Calculated properties

[r2SCAN meta-GGA] ε-FeSi (space group P2₁3, no. 198) (remark: without LO-TO splitting): top optical phonon = 486 cm-1; vs lab value: highest zone-centre phonon = 436 cm⁻¹ (cubic B20, Raman scattering)